Simulation summary

Within HSE06@PBE, witherite (barium carbonate) is found to have a calculated bandgap of 6.4 eV. Within GGA-PBE, ZrTi3Si4 in No. 9 (+1.5% (001) biaxial strain) is found to have a longest Ti–neighbour distance in the first coordination sphere of 2.879 angstrom and an out-of-plane strain ε⊥ for the (001) orientation of -0.756 %. Within GGA-PBE, β-silicon nitride (remark: without LO-TO splitting) is found to have a top zone-centre optical mode of 1027 1/cm. In the lab, it shows a highest zone-centre phonon of 1045 cm⁻¹ (beta, ceramic, 300 K, micro-Raman). Within r²SCAN, Ni2Al in No. 164 ([11-20] axis strained uniaxially by +1.5%) is found to have a volume of 11 Å³ per atom. zirconium silicate in No. 65 (with the lattice vectors of GeSiO4) was studied in GGA-PBE, where its lowest optical phonon frequency at Γ (imaginary shown as negative) equals -174.6 1/cm. Within GGA-PBEsol, LuCuO2 in R-3m (at 1.5 GPa) is found to have a calculated bandgap of 2.5 eV. Within SCAN, LaZn2 in No. 191 (pressure: 4 GPa) is found to have a DOS near EF (about ±0.2 eV) of 0.661 states/eV per atom and a Fermi-surface average of vF of 4.864 10⁵ m/s. Within PET-MAD-S 1.6+D3(BJ) (machine-learned potential), InGa5P5As in No. 156 ([0001] axis strained uniaxially by +2%) is found to have a volume of 21 Å³ per atom.